{"compound": "orthorhombic Nb2O5(010) slab", "space_group": "Pmmn", "system": "6.4 Å film", "method": "DFT-PBEsol", "surface energy per unit area [J/m²]": 0.75}
{"compound": "Ni2SbTe2", "space_group": "P63/mmc", "method": "r2SCAN+rVV10", "near-Fermi-level density of states (DOS, window half-width ≈ 0.4 eV) [states/eV per atom]": 0.483}
{"compound": "rock-salt MgS(001) slab", "system": "7.8 Å film", "method": "DFT-PBEsol", "⟨d_NN⟩ [Å]": 2.542, "film thickness measured between the outermost atomic centers [Å]": 5.309, "min. internuclear distance [Å]": 2.491}
{"compound": "orthorhombic ordered GaAs0.4Sb0.6(100) slab", "space_group": "Imm2", "system": "6.3 Å film", "method": "DFT-PBEsol", "surface energy per unit area [J/m²]": 0.62}
{"compound": "MgCu2", "space_group": "Fd-3m", "system": "neutral Mg vacancy, 24-atom cell, Cu-rich", "method": "PBE+D3(BJ)", "remark": "doubtful: it includes the strain energy of another functional's geometry", "energy of formation [eV]": 1.79}
{"compound": "tetragonal Al2CoRu", "space_group": "P4/mmm", "method": "DFT-PBEsol", "V/N [Å³/atom]": 12.3}
{"compound": "sinoite (N2OSi2)", "system": "(010) slab, 8.3 Å film", "method": "PBEsol+D3", "surface energy per unit area [J/m²]": 2.50}
{"compound": "InAlO3", "space_group": "R32", "system": "Mo substituting for In, 1 in 8", "method": "DFT-PBEsol", "calculated largest E_g near the Fermi energy [eV]": 2.302, "calculated gap between the highest occupied and lowest unoccupied levels [eV]": 0.120}
{"compound": "trigonal Al2CaPbSi(11-20) slab", "space_group": "P3m1", "system": "6.5 Å film", "method": "DFT-PBE", "surface energy per unit area [J/m²]": 0.59}
{"compound": "hexagonal CdPb(11-20) slab", "space_group": "P-6m2", "system": "6.8 Å film", "method": "PW91", "surface energy per unit area [J/m²]": 0.31}
{"compound": "orthorhombic Co2IrRuSi8", "space_group": "Cmmm", "method": "revPBE", "remark": "doubtful: it includes the strain energy of another functional's geometry", "alloy formation enthalpy from the Cmmm parent compounds RuCo3Si8 and RuIr3Si8 [meV per atom]": -4.008}
{"compound": "Zr2Rh", "space_group": "I4/mcm", "system": "(101) surface, 10.5 Å film", "method": "WC", "work function [eV]": 3.23}
{"compound": "rhombohedral HfN4Ti2Zr", "space_group": "R-3m", "system": "point defect V_Hf^{×}, 32-atom cell, from the pure elements", "method": "PET-MAD-S 1.6 (machine-learned potential)", "energy of formation [eV]": 2.63}
{"compound": "monoclinic Al7As6Ga2P3", "space_group": "Cm", "method": "PBE+D3", "remark": "doubtful: it includes the strain energy of another functional's geometry", "E_f [eV per atom]": -0.51}
{"compound": "Sb4S3Te3", "space_group": "Cm", "method": "MACE-MPA-0+D3(BJ) (machine-learned potential)", "bulk elastic modulus [GPa]": 44}
{"compound": "BeHgZn2Te4", "space_group": "Pm", "system": "neutral Te interstitial, 32-atom cell, from the pure elements", "method": "PBE+D3(BJ)", "remark": "doubtful: it includes the strain energy of another functional's geometry", "energy of formation [eV]": 1.37}
{"compound": "orthorhombic ordered Ta0.25Nb0.75O2(010) slab", "space_group": "Cmmm", "system": "3.5 Å film", "method": "DFT-PBEsol", "surface energy per unit area [J/m²]": 1.38}
{"compound": "orthorhombic InLaO3(001) slab", "system": "8.7 Å film", "method": "DFT-PBE", "⟨d_NN⟩ [Å]": 2.199, "film thickness measured between the outermost atomic centers [Å]": 7.472, "min. internuclear distance [Å]": 2.129}
{"compound": "monoclinic ordered Mg0.25Zn0.75O", "space_group": "Cm", "method": "PBE0@PBE", "calculated electronic band gap [eV]": 3.85, "observed": "Mg0.25Zn0.75O (alloy, P63mc): band gap 3.83 eV (film, optical absorption)"}
{"compound": "ordered Sn0.75Si0.25S2", "system": "point defect Bi_Sn (site 2 of 2) in a sheet, 1 in 6", "method": "DFT-PBEsol", "lattice parameter a [Å]": 6.181, "cell length b [Å]": 7.172, "out-of-plane distance between the outermost atoms [Å]": 3.092, "average distance from the dopant site to its 6 nearest neighbors [Å]": 2.703, "relative change in area per atom [%]": 1.404}
{"compound": "orthorhombic NiRu2Si6(100) slab", "space_group": "Immm", "system": "5.8 Å film", "method": "DFT-PBEsol", "remark": "doubtful: it includes the strain energy of another functional's geometry", "surface energy per unit area [J/m²]": 1.51}
{"compound": "monoclinic HfSe2Te2Zr", "space_group": "Pm", "method": "PBE+D3(BJ)", "lattice parameter a [Å]": 6.347, "cell length b [Å]": 3.792, "unit-cell edge length c [Å]": 6.580, "theoretical density [g/cm3]": 7.161, "⟨d_NN⟩ [Å]": 2.734, "conventional unit-cell parameter β [deg]": 90.06}
{"compound": "monoclinic GeO6SiZr", "space_group": "P2", "method": "DFT (r2SCAN)", "remark": "doubtful: it includes the strain energy of another functional's geometry", "E_f [eV per atom]": -2.72}
{"compound": "rhombohedral GeO6SnZn2", "space_group": "R3", "system": "point defect V_Sn^{×}, 40-atom cell, from the pure elements", "method": "DFT-PBEsol", "energy of formation [eV]": 9.33}